Computed values

FeS in #36
functional: r2SCAN+rVV10
modulus of elasticity in shear: 37 GPa
E: 99 GPa

HfTiMn3SiH3 in #160
functional: PBEsol
modulus of elasticity in shear: 103 GPa
E: 263 GPa

tetragonal MnCuAs in P4/nmm
functional: r2SCAN+rVV10
modulus of elasticity in shear: 38 GPa
E: 99 GPa

Na3Cu3O4 in #12
functional: r2SCAN+U
modulus of elasticity in shear: 35 GPa
E: 90 GPa

Co4Ni3Pd in P4/mmm
functional: r2SCAN
modulus of elasticity in shear: 71 GPa
E: 191 GPa

chalcopyrite AgInS2
functional: r2SCAN
modulus of elasticity in shear: 15 GPa
E: 41 GPa

cubic perovskite KNiF3
functional: r2SCAN+U
modulus of elasticity in shear: 46 GPa
E: 117 GPa
experiment: shear modulus 45.6 GPa (VRH average of elastic constants of Rousseau et al.)

CuBe2P2N5 in #5
functional: r2SCAN
modulus of elasticity in shear: 147 GPa
E: 359 GPa

LiC10 in Cmmm
functional: r2SCAN
modulus of elasticity in shear: 116 GPa
E: 276 GPa

Ti2TaB6 in #191
functional: r2SCAN
modulus of elasticity in shear: 258 GPa
E: 592 GPa

Re4Mn in R-3m
functional: r2SCAN
modulus of elasticity in shear: 138 GPa
E: 353 GPa

FePd2Cu in #123
functional: r2SCAN
modulus of elasticity in shear: 64 GPa
E: 170 GPa